Simulation summary

According to PBEsol on HSE06 bands+SOC, Sc2GaN3 (space group P-3m1) has an electron mobility averaged over all directions at 300 K of 382.9 cm² V⁻¹ s⁻¹, an electron mobility (⊥ c, 300 K) of 390.2 cm² V⁻¹ s⁻¹, an electron mobility along the c axis at 300 K of 368.2 cm² V⁻¹ s⁻¹, a Tr(μh)/3 at T = 300 K of 199.8 cm² V⁻¹ s⁻¹, a hole drift mobility μp (⊥ c, T = 300 K) of 85.30 cm² V⁻¹ s⁻¹ and a mobility of holes in the c direction at 300 K of 428.8 cm² V⁻¹ s⁻¹. According to PBEsol on HSE06 bands+SOC, ordered Ga0.5Al0.5N (space group R3m) (+1.6% biaxial strain in the (0001) plane) has an electron mobility averaged over all directions at 300 K of 1414 cm² V⁻¹ s⁻¹, an average electron mobility in the strained plane at 300 K of 1475 cm² V⁻¹ s⁻¹, an out-of-plane electron mobility at 300 K under in-plane strain of 1293 cm² V⁻¹ s⁻¹, a Tr(μh)/3 at T = 300 K of 47.95 cm² V⁻¹ s⁻¹, an average μh in the strain plane at 300 K of 40.16 cm² V⁻¹ s⁻¹ and a μh (300 K, perpendicular to the strained plane) of 63.55 cm² V⁻¹ s⁻¹. Experimentally, Ga0.5Al0.5N (alloy, P63mc) has an electron mobility of 74 cm²/(V s) (film, 4.4e+18 carriers per cm³, n-type, Si-In co-doped). Experimentally, Ga0.5Al0.5N (alloy, wurtzite, P63mc) has a hole mobility of 2.7 cm²/(V s) (film, 2.2e+17 carriers per cm³, p-type, Mg-doped, on AlN/sapphire template). According to PBEsol on HSE06 bands+SOC, zincite (zinc oxide) (+2.4% biaxial strain in the (0001) plane) has an electron mobility averaged over all directions at 300 K of 294.8 cm² V⁻¹ s⁻¹, an average electron mobility in the strained plane at 300 K of 329.9 cm² V⁻¹ s⁻¹ and an out-of-plane electron mobility at 300 K under in-plane strain of 224.8 cm² V⁻¹ s⁻¹. As measured, unstrained ZnO (wurtzite, P63mc) has an electron mobility of 200 cm²/(V s) (bulk). At the PBEsol on HSE06 bands+SOC level, AlBN2 (space group P-4m2) shows an electron mobility averaged over all directions at 300 K of 663.7 cm² V⁻¹ s⁻¹, an electron mobility (⊥ c, 300 K) of 779.2 cm² V⁻¹ s⁻¹, an electron mobility along the c axis at 300 K of 432.6 cm² V⁻¹ s⁻¹, an average electron mobility in the strained plane at 300 K of 605.9 cm² V⁻¹ s⁻¹, an out-of-plane electron mobility at 300 K under in-plane strain of 779.2 cm² V⁻¹ s⁻¹ and a Tr(μh)/3 at T = 300 K of 91.53 cm² V⁻¹ s⁻¹. According to PBEsol on HSE06 bands+SOC, cubic aluminum arsenide has an electron mobility averaged over all directions at 300 K of 462.3 cm² V⁻¹ s⁻¹ and a Tr(μh)/3 at T = 300 K of 189.8 cm² V⁻¹ s⁻¹. In experiments on it, the electron mobility is 180 cm²/(V s) (cubic, 300 K) and the hole mobility is 105 cm²/(V s) (300 K). At the PBEsol on HSE06 bands+SOC level, ordered ZnS0.5Se0.5 (space group P-4m2) (+3% biaxial strain in the (001) plane) shows an electron mobility averaged over all directions at 300 K of 520.2 cm² V⁻¹ s⁻¹, an average electron mobility in the strained plane at 300 K of 520.2 cm² V⁻¹ s⁻¹, an out-of-plane electron mobility at 300 K under in-plane strain of 520.3 cm² V⁻¹ s⁻¹, a Tr(μh)/3 at T = 300 K of 75.21 cm² V⁻¹ s⁻¹, an average μh in the strain plane at 300 K of 64.42 cm² V⁻¹ s⁻¹ and a μh (300 K, perpendicular to the strained plane) of 96.77 cm² V⁻¹ s⁻¹. At the PBEsol on HSE06 bands+SOC level, zinc-blende ZnSe (space group F-43m) (-2% biaxial strain in the (001) plane) shows an electron mobility averaged over all directions at 300 K of 827.4 cm² V⁻¹ s⁻¹, an average electron mobility in the strained plane at 300 K of 828.1 cm² V⁻¹ s⁻¹, an out-of-plane electron mobility at 300 K under in-plane strain of 825.9 cm² V⁻¹ s⁻¹, a Tr(μh)/3 at T = 300 K of 108.1 cm² V⁻¹ s⁻¹, an average μh in the strain plane at 300 K of 121.0 cm² V⁻¹ s⁻¹ and a μh (300 K, perpendicular to the strained plane) of 82.34 cm² V⁻¹ s⁻¹. Experimentally, ZnSe (F-43m) has an electron mobility of 530 cm²/(V s) (300 K, undoped). Experimentally, unstrained ZnSe (zincblende, F-43m) has a hole mobility of 28 cm²/(V s) (300 K, intrinsic). According to PBEsol on HSE06 bands+SOC, zinc blende gallium arsenide (+2.4% biaxial strain in the (001) plane) has an electron mobility averaged over all directions at 300 K of 10650 cm² V⁻¹ s⁻¹, an average electron mobility in the strained plane at 300 K of 10240 cm² V⁻¹ s⁻¹, an out-of-plane electron mobility at 300 K under in-plane strain of 11480 cm² V⁻¹ s⁻¹, a Tr(μh)/3 at T = 300 K of 1116 cm² V⁻¹ s⁻¹, an average μh in the strain plane at 300 K of 726.6 cm² V⁻¹ s⁻¹ and a μh (300 K, perpendicular to the strained plane) of 1895 cm² V⁻¹ s⁻¹. As measured, unstrained GaAs (ZnS type, F-43m) has an electron mobility of 8500 cm²/(V s). As measured, unstrained GaAs (zincblende, F-43m) has a hole mobility of 400 cm²/(V s) (300 K, pure). According to PBEsol on HSE06 bands+SOC, zinc blende aluminum antimonide (-3% uniaxial strain along [110]) has an electron mobility averaged over all directions at 300 K of 403.2 cm² V⁻¹ s⁻¹, an electron mobility μe in the loading direction at T = 300 K of 329.8 cm² V⁻¹ s⁻¹, an average μe perpendicular to the stress direction at T = 300 K of 439.8 cm² V⁻¹ s⁻¹, a Tr(μh)/3 at T = 300 K of 1048 cm² V⁻¹ s⁻¹, a longitudinal hole mobility μh (along the stress, T = 300 K) of 2006 cm² V⁻¹ s⁻¹ and an average hole mobility perpendicular to the stress at 300 K of 569.6 cm² V⁻¹ s⁻¹. Measurements on unstrained AlSb (F-43m) find an electron mobility of 200 cm²/(V s) (298 K). Measurements on unstrained AlSb (zincblende, F-43m) find a hole mobility of 400 cm²/(V s) (300 K). At the PBEsol on HSE06 bands+SOC level, zinc-blende GaSb (space group F-43m) (+1.5% uniaxial strain along [111]) shows an electron mobility averaged over all directions at 300 K of 39050 cm² V⁻¹ s⁻¹, an electron mobility μe in the loading direction at T = 300 K of 37900 cm² V⁻¹ s⁻¹, an average μe perpendicular to the stress direction at T = 300 K of 39630 cm² V⁻¹ s⁻¹, a Tr(μh)/3 at T = 300 K of 2069 cm² V⁻¹ s⁻¹, a longitudinal hole mobility μh (along the stress, T = 300 K) of 641.9 cm² V⁻¹ s⁻¹ and an average hole mobility perpendicular to the stress at 300 K of 2783 cm² V⁻¹ s⁻¹. As measured, unstrained GaSb (F-43m) has a hole mobility of 680 cm²/(V s) (300 K, drift mobility, purest material). As measured, unstrained GaSb (cubic, F-43m) has an electron mobility of 5000 cm²/(V s) (300 K). According to PBEsol on HSE06 bands+SOC, ordered Mg0.5Hg0.5S (space group P-4m2) (-1% biaxial strain in the (001) plane) has an electron mobility averaged over all directions at 300 K of 200.3 cm² V⁻¹ s⁻¹, an average electron mobility in the strained plane at 300 K of 196.5 cm² V⁻¹ s⁻¹ and an out-of-plane electron mobility at 300 K under in-plane strain of 207.8 cm² V⁻¹ s⁻¹. At the PBEsol on HSE06 bands+SOC level, RbBiS2 (space group R-3m) shows an electron mobility averaged over all directions at 300 K of 67.59 cm² V⁻¹ s⁻¹, an electron mobility (⊥ c, 300 K) of 90.64 cm² V⁻¹ s⁻¹ and an electron mobility along the c axis at 300 K of 21.49 cm² V⁻¹ s⁻¹. According to PBEsol on HSE06 bands+SOC, Ga2InN3 (space group P3m1) has an electron mobility averaged over all directions at 300 K of 1951 cm² V⁻¹ s⁻¹, an electron mobility (⊥ c, 300 K) of 1810 cm² V⁻¹ s⁻¹, an electron mobility along the c axis at 300 K of 2233 cm² V⁻¹ s⁻¹, a Tr(μh)/3 at T = 300 K of 47.91 cm² V⁻¹ s⁻¹, a hole drift mobility μp (⊥ c, T = 300 K) of 65.67 cm² V⁻¹ s⁻¹ and a mobility of holes in the c direction at 300 K of 12.39 cm² V⁻¹ s⁻¹. In experiments on Ga2InN3 (alloy, P63mc), the electron mobility is 65 cm²/(V s) (film, doped, 300 nm, 1.7e+19 carriers per cm³, along c, 295 K, Hall mobility, mid-infrared optical Hall effect) and the electron mobility is 30 cm²/(V s) (film, doped, 300 nm, 1.7e+19 carriers per cm³, in the basal plane, 295 K, Hall mobility, mid-infrared optical Hall effect). At the PBEsol on HSE06 bands+SOC level, GaBP2 (space group P-4m2) (+3% biaxial strain in the (001) plane) (remark: doubtful) shows an electron mobility averaged over all directions at 300 K of 326.4 cm² V⁻¹ s⁻¹, an average electron mobility in the strained plane at 300 K of 452.8 cm² V⁻¹ s⁻¹, an out-of-plane electron mobility at 300 K under in-plane strain of 73.73 cm² V⁻¹ s⁻¹ and a μh (300 K, perpendicular to the strained plane) of 614.5 cm² V⁻¹ s⁻¹. According to PBEsol on HSE06 bands+SOC, zinc blende boron phosphide (space group F-43m) (-3% biaxial strain in the (001) plane) has an electron mobility averaged over all directions at 300 K of 1606 cm² V⁻¹ s⁻¹, an average electron mobility in the strained plane at 300 K of 1285 cm² V⁻¹ s⁻¹, an out-of-plane electron mobility at 300 K under in-plane strain of 2248 cm² V⁻¹ s⁻¹, a Tr(μh)/3 at T = 300 K of 1874 cm² V⁻¹ s⁻¹, an average μh in the strain plane at 300 K of 1543 cm² V⁻¹ s⁻¹ and a μh (300 K, perpendicular to the strained plane) of 2537 cm² V⁻¹ s⁻¹. In experiments on unstrained BP (F-43m), the electron mobility is 40 cm²/(V s) (300 K). In experiments on unstrained BP (sphalerite, low-temperature, F-43m), the hole mobility is 70 cm²/(V s) (298 K). According to PBEsol on HSE06 bands+SOC, NaCl-type calcium telluride (at 0.5 GPa) has an electron mobility averaged over all directions at 300 K of 101.1 cm² V⁻¹ s⁻¹ and a Tr(μh)/3 at T = 300 K of 82.88 cm² V⁻¹ s⁻¹. According to PBEsol on HSE06 bands+SOC, zinc blende cadmium selenide has an electron mobility averaged over all directions at 300 K of 751.3 cm² V⁻¹ s⁻¹, an average electron mobility in the strained plane at 300 K of 751.3 cm² V⁻¹ s⁻¹, an out-of-plane electron mobility at 300 K under in-plane strain of 751.3 cm² V⁻¹ s⁻¹, a Tr(μh)/3 at T = 300 K of 50.31 cm² V⁻¹ s⁻¹, an average μh in the strain plane at 300 K of 50.31 cm² V⁻¹ s⁻¹ and a μh (300 K, perpendicular to the strained plane) of 50.31 cm² V⁻¹ s⁻¹. Measurements on it find an electron mobility of 500 cm²/(V s) (β, single crystal, 300 K, largest measured, nearly pure) and a hole mobility of 10 cm²/(V s) (zincblende, intrinsic). At the PBEsol on HSE06 bands+SOC level, ordered Mg0.75Zn0.25O (space group P4/mmm) (-0.8% biaxial strain in the (001) plane) shows an electron mobility averaged over all directions at 300 K of 246.1 cm² V⁻¹ s⁻¹, an average electron mobility in the strained plane at 300 K of 257.2 cm² V⁻¹ s⁻¹ and an out-of-plane electron mobility at 300 K under in-plane strain of 223.9 cm² V⁻¹ s⁻¹. According to PBEsol on HSE06 bands+SOC, AlBNP (space group P3m1) (-0.5% uniaxial strain along [11-20]) has an electron mobility averaged over all directions at 300 K of 356.4 cm² V⁻¹ s⁻¹, an electron mobility μe in the loading direction at T = 300 K of 290.5 cm² V⁻¹ s⁻¹, an average μe perpendicular to the stress direction at T = 300 K of 389.4 cm² V⁻¹ s⁻¹, a Tr(μh)/3 at T = 300 K of 226.1 cm² V⁻¹ s⁻¹, a longitudinal hole mobility μh (along the stress, T = 300 K) of 418.3 cm² V⁻¹ s⁻¹ and an average hole mobility perpendicular to the stress at 300 K of 130.0 cm² V⁻¹ s⁻¹. According to PBEsol on HSE06 bands+SOC, ordered Ge0.5Si0.5C (space group P-6m2) has an electron mobility averaged over all directions at 300 K of 156.2 cm² V⁻¹ s⁻¹, an electron mobility (⊥ c, 300 K) of 208.1 cm² V⁻¹ s⁻¹, an electron mobility along the c axis at 300 K of 52.28 cm² V⁻¹ s⁻¹, an electron mobility μe in the loading direction at T = 300 K of 208.1 cm² V⁻¹ s⁻¹, an average μe perpendicular to the stress direction at T = 300 K of 130.2 cm² V⁻¹ s⁻¹ and a Tr(μh)/3 at T = 300 K of 50.43 cm² V⁻¹ s⁻¹. According to PBEsol on HSE06 bands+SOC, NaCl-type magnesium selenide has an electron mobility averaged over all directions at 300 K of 146.6 cm² V⁻¹ s⁻¹, an electron mobility μe in the loading direction at T = 300 K of 146.6 cm² V⁻¹ s⁻¹, an average μe perpendicular to the stress direction at T = 300 K of 146.6 cm² V⁻¹ s⁻¹, a Tr(μh)/3 at T = 300 K of 23.87 cm² V⁻¹ s⁻¹, a longitudinal hole mobility μh (along the stress, T = 300 K) of 23.87 cm² V⁻¹ s⁻¹ and an average hole mobility perpendicular to the stress at 300 K of 23.87 cm² V⁻¹ s⁻¹. According to PBEsol on HSE06 bands+SOC, ordered Sc0.5In0.5N (space group R3m) (+0.75% uniaxial strain along [11-20]) has an electron mobility averaged over all directions at 300 K of 805.3 cm² V⁻¹ s⁻¹, an electron mobility μe in the loading direction at T = 300 K of 922.3 cm² V⁻¹ s⁻¹, an average μe perpendicular to the stress direction at T = 300 K of 746.8 cm² V⁻¹ s⁻¹, a Tr(μh)/3 at T = 300 K of 34.38 cm² V⁻¹ s⁻¹, a longitudinal hole mobility μh (along the stress, T = 300 K) of 31.42 cm² V⁻¹ s⁻¹ and an average hole mobility perpendicular to the stress at 300 K of 35.85 cm² V⁻¹ s⁻¹. At the PBEsol on HSE06 bands+SOC level, MgZnSe2 (space group R-3m) shows an electron mobility averaged over all directions at 300 K of 171.4 cm² V⁻¹ s⁻¹, an electron mobility (⊥ c, 300 K) of 171.6 cm² V⁻¹ s⁻¹, an electron mobility along the c axis at 300 K of 171.0 cm² V⁻¹ s⁻¹, a Tr(μh)/3 at T = 300 K of 13.18 cm² V⁻¹ s⁻¹, a hole drift mobility μp (⊥ c, T = 300 K) of 16.54 cm² V⁻¹ s⁻¹ and a mobility of holes in the c direction at 300 K of 6.450 cm² V⁻¹ s⁻¹. According to PBEsol on HSE06 bands+SOC, wurtzite boron nitride (-2.4% biaxial strain in the (10-10) plane) has an electron mobility averaged over all directions at 300 K of 4125 cm² V⁻¹ s⁻¹, an average electron mobility in the strained plane at 300 K of 4617 cm² V⁻¹ s⁻¹, an out-of-plane electron mobility at 300 K under in-plane strain of 3140 cm² V⁻¹ s⁻¹, a Tr(μh)/3 at T = 300 K of 1126 cm² V⁻¹ s⁻¹, an average μh in the strain plane at 300 K of 1396 cm² V⁻¹ s⁻¹ and a μh (300 K, perpendicular to the strained plane) of 584.4 cm² V⁻¹ s⁻¹. When BN (cubic, F-43m) is measured, the hole mobility is 500 cm²/(V s) (300 K, p-type, acceptor concentration 5e18 cm-3). When unstrained BN (cubic, F-43m) is measured, the electron mobility is 200 cm²/(V s) (300 K).